Q: What does SevenNet-0 (machine-learned potential) give for K2VNbO6 (P4/mmm)?
A: The volume is 12.5 Å³ per atom.

Q: What does GGA-PBEsol give for BaSnZr₂O₆ (P4/mmm)?
A: The volume is 14.4 Å³ per atom.

Measurements on unstrained NbSe2 (P-6m2) find a volume of 22.24 Å³/atom (diffraction).
Q: What does PBE+D3(BJ) give for 1T-niobium diselenide (P3̄m1) (under biaxial strain of -1% in the (0001) plane)?
A: The volume is 20.4 Å³ per atom.

Task: estimate the GFN1-xTB (tight binding) result for AuC₆ (P6/mmm) (remark: doubtful: it relaxed to a cell whose proportions differ from the given one's by over 8%).
Answer: volume 13.7 Å³ per atom

In experiments on SnO2 (P42/mnm), the volume is 11.91 Å³/atom (diffraction).
Q: What does GGA-PBEsol give for SnO₂ (tin dioxide) (I4/m)?
A: The volume is 13.7 Å³ per atom.

Task: estimate the PET-MAD-S 1.6 (machine-learned potential) result for AuCu₃Sn₄ (Pmma) (under biaxial strain of -2% in the (001) plane).
Answer: volume 19.6 Å³ per atom

Q: What does GGA-PBE give for Zr₃Ti₄N₇ (R3m) (+3% [0001] uniaxial strain)?
A: The volume is 10.8 Å³ per atom.

Task: estimate the SevenNet-l3i5 (machine-learned potential) result for NaScPd₆O₈ (Pm3̄).
Answer: volume 12.1 Å³ per atom

Q: What does GGA-PBEsol give for Cu₅F₃Cl₂ (R3̄m) (3 GPa)?
A: The volume is 12.1 Å³ per atom.

In experiments on unstrained Sn (Fd-3m), the volume is 34.19 Å³/atom (diffraction).
Q: What does GFN1-xTB (tight binding) give for α-tin (-0.8% [001] uniaxial strain)?
A: The volume is 34.4 Å³ per atom.

Q: What does rev-vdW-DF2 give for In₂SbCl (P6̄m2)?
A: The volume is 31.9 Å³ per atom.

Task: estimate the MACE-MPA-0+D3(BJ) (machine-learned potential) result for Mg₂STe (P3m1) (under biaxial strain of -1% in the (112̄0) plane).
Answer: volume 27.2 Å³ per atom

Q: What does PET-OMAD-S+D3(BJ) (machine-learned potential) give for SnSi₄C₅ (R3m) (under biaxial strain of +3.6% in the (112̄0) plane)?
A: The volume is 11.9 Å³ per atom.

Task: estimate the LDA result for ReSSe (R3m).
Answer: volume 17.7 Å³ per atom

In the lab, BiSCl (Pnma) shows a volume of 25.33 Å³/atom (diffraction).
Task: estimate the LDA result for demicheleite-(Cl) (BiSCl) (Pnma).
Answer: volume 23.7 Å³ per atom

Task: estimate the PET-OMat-S (machine-learned potential) result for RhAl (rhodium aluminide) (R3̄m).
Answer: volume 14.2 Å³ per atom